First-principles data

PET-OMAD-S (machine-learned potential) gives AlCuMg2Se4 [I-42m] a lowest optical phonon frequency at Γ (imaginary shown as negative) of 64.85 cm-1.

PET-OMat-S (machine-learned potential) predicts that CaZn2GaSi [I4mm] (on the lattice of SrZn2GaSi) has a lowest optical phonon frequency at Γ (imaginary shown as negative) of 65.97 cm-1.

DFT (r2SCAN) gives CsNaTeBr4Cl2 [C2] a lowest optical phonon frequency at Γ (imaginary shown as negative) of 14.60 cm-1.

WC gives Pd3In [Pm-3m] a lowest optical phonon frequency at Γ (imaginary shown as negative) of 124.3 cm-1.

hybrid DFT (HSE06) predicts that AuPt7 [Fm-3m] has a lowest optical phonon frequency at Γ (imaginary shown as negative) of 78.59 cm-1.

DFT-PBEsol predicts that AsBr3Ca3 [Pm-3m] has a lowest optical phonon frequency at Γ (imaginary shown as negative) of 38.61 cm-1, an average ε∞ of 5.334, a long-wavelength index of refraction (isotropic average) of 2.309 and a refractive index difference ne − no of 0.000.

GAM gives Ni2As [Fm-3m] a lowest optical phonon frequency at Γ (imaginary shown as negative) of 191.7 cm-1.

r2SCAN+D3(BJ) predicts that Mo2S5TeW [P3m1] (ε_biax = +1% in the (0001) plane) has a lowest optical phonon frequency at Γ (imaginary shown as negative) of 23.09 cm-1.

MACE-MPA-0 (machine-learned potential) gives Ag4Cu4Ge [I4/mmm] a lowest optical phonon frequency at Γ (imaginary shown as negative) of 61.69 cm-1.

SevenNet-l3i5 (machine-learned potential) predicts that CdMgO2 [C2/c] has a lowest optical phonon frequency at Γ (imaginary shown as negative) of -67.51 cm-1.

DFT (r2SCAN) predicts that Cs2IrClBr5 [I4mm] has a lowest optical phonon frequency at Γ (imaginary shown as negative) of -86.22 cm-1.

DFT (r2SCAN) predicts that Li2SnGeBr6 [R3] has a lowest optical phonon frequency at Γ (imaginary shown as negative) of 39.57 cm-1 and a long-wavelength index of refraction (isotropic average) of 1.958.

HSE12 gives GaAlS2Se [Cm] (+1% biaxial strain in the (100) plane, other dimensions held) a lowest optical phonon frequency at Γ (imaginary shown as negative) of 90.90 cm-1.

DFT-PBEsol predicts that La2HfN [Immm] has a lowest optical phonon frequency at Γ (imaginary shown as negative) of 99.87 cm-1.

PET-MAD-S 1.6 (machine-learned potential) gives BeSe [P42/mnm] (-2% uniaxial strain along [001]) a lowest optical phonon frequency at Γ (imaginary shown as negative) of 41.88 cm-1, an average lattice thermal conductivity at 300 K of 40.02 W m⁻¹ K⁻¹, a basal-plane (⊥ c) lattice thermal conductivity at T = 300 K of 32.52 W m⁻¹ K⁻¹, a lattice contribution to the c-axis thermal conductivity at 300 K of 55.04 W m⁻¹ K⁻¹ and an average κL at 300 K (isotopically pure) of 52.95 W m⁻¹ K⁻¹.

AM05 predicts that AgAsCaSr [F-43m] has a lowest optical phonon frequency at Γ (imaginary shown as negative) of 74.54 cm-1.

DFT-PBEsol gives Ge4Se4SnTe [R3m] (ε_biax = -0.75% in the (0001) plane) a lowest optical phonon frequency at Γ (imaginary shown as negative) of 43.20 cm-1.

DFT-PBEsol gives AuCaSrZn [Amm2] a lowest optical phonon frequency at Γ (imaginary shown as negative) of 79.12 cm-1, an electron-phonon coupling constant λ of 0.329 and an electron mean free path at 300 K of 8.751 nm.

r2SCAN+D3(BJ) predicts that 3R-molybdenum diselenide (-0.8% [0001] uniaxial strain) has a lowest optical phonon frequency at Γ (imaginary shown as negative) of 171.3 cm-1, an average lattice thermal conductivity at 300 K of 33.68 W m⁻¹ K⁻¹, a basal-plane (⊥ c) lattice thermal conductivity at T = 300 K of 48.42 W m⁻¹ K⁻¹, a lattice contribution to the c-axis thermal conductivity at 300 K of 4.196 W m⁻¹ K⁻¹ and an average κL at 300 K (isotopically pure) of 36.88 W m⁻¹ K⁻¹. When unstrained MoSe2 (P63/mmc) is measured, the thermal conductivity is 30 W/(m K) (in the basal plane, 295 K, frequency-domain magneto-optical Kerr effect) and the thermal conductivity is 2.5 W/(m K) (along c, 295 K, time-domain thermoreflectance).

MACE-MPA-0 (machine-learned potential) predicts that Al3BP3Sb [P3m1] has a lowest optical phonon frequency at Γ (imaginary shown as negative) of 50.75 cm-1.

DFT (r2SCAN) predicts that CsAgSeF6 [P312] (on the lattice of CsKSeF6) has a lowest optical phonon frequency at Γ (imaginary shown as negative) of -138.3 cm-1, an average ε∞ of 2.223, a long-wavelength index of refraction (isotropic average) of 1.491 and a refractive index difference ne − no of -0.102.

DFT (r2SCAN) gives SrAuCuSi2 [I-4m2] (-1.6% uniaxial strain along [001]) a lowest optical phonon frequency at Γ (imaginary shown as negative) of 67.33 cm-1.

DFT (r2SCAN) gives Ba3O7Ti2 [Fmm2] (-1.5% [010] uniaxial strain) a lowest optical phonon frequency at Γ (imaginary shown as negative) of 79.84 cm-1, an average ε∞ of 4.831 and a long-wavelength index of refraction (isotropic average) of 2.198.

DFT-PBEsol gives Al3Au2CuY3 [P-62m] a lowest optical phonon frequency at Γ (imaginary shown as negative) of 84.15 cm-1, a basal-plane resistivity due to electron-phonon scattering at 300 K of 45.40 μΩ cm, a phonon-limited resistivity along the c axis at 300 K of 14.52 μΩ cm, an electron-phonon coupling constant λ of 0.265 and an electron mean free path at 300 K of 7.851 nm.

PET-MAD-S 1.6 (machine-learned potential) gives AlGa4InN6 [P3m1] a lowest optical phonon frequency at Γ (imaginary shown as negative) of 64.09 cm-1, an average lattice thermal conductivity at 300 K of 80.27 W m⁻¹ K⁻¹, a basal-plane (⊥ c) lattice thermal conductivity at T = 300 K of 97.34 W m⁻¹ K⁻¹, a lattice contribution to the c-axis thermal conductivity at 300 K of 46.13 W m⁻¹ K⁻¹ and an average κL at 300 K (isotopically pure) of 87.25 W m⁻¹ K⁻¹.

Stillinger-Weber (force field) gives Cd5SSeTe3 [R3m] (-1.6% [0001] uniaxial strain) a lowest optical phonon frequency at Γ (imaginary shown as negative) of 33.53 cm-1.

r2SCAN+D3(BJ)-ATM predicts that CsPdO6Br [P312] has a lowest optical phonon frequency at Γ (imaginary shown as negative) of 53.79 cm-1, an average ε∞ of 4.431 and a long-wavelength index of refraction (isotropic average) of 2.105.

DFT (r2SCAN) gives Mg3Cu3S4Te2 [P3m1] (at 1 GPa) a lowest optical phonon frequency at Γ (imaginary shown as negative) of 14.90 cm-1.

PET-OMAD-S (machine-learned potential) predicts that Pb3SeTe4Zn2 [R3m] has a lowest optical phonon frequency at Γ (imaginary shown as negative) of -40.85 cm-1.

DFT-PBEsol gives Ag2Br4Pb [C2/m] (ε_biax = +0.75% in the (010) plane) a lowest optical phonon frequency at Γ (imaginary shown as negative) of 14.60 cm-1.

optB88-vdW gives niobium germanium carbide MAX phase [P63/mmc] a lowest optical phonon frequency at Γ (imaginary shown as negative) of 109.3 cm-1.

DFT (r2SCAN) gives NiAs-type magnesium telluride [P63/mmc] (ε_biax = -3% in the (11-20) plane) a lowest optical phonon frequency at Γ (imaginary shown as negative) of 99.76 cm-1, an average ε∞ of 7.645 and a long-wavelength index of refraction (isotropic average) of 2.765.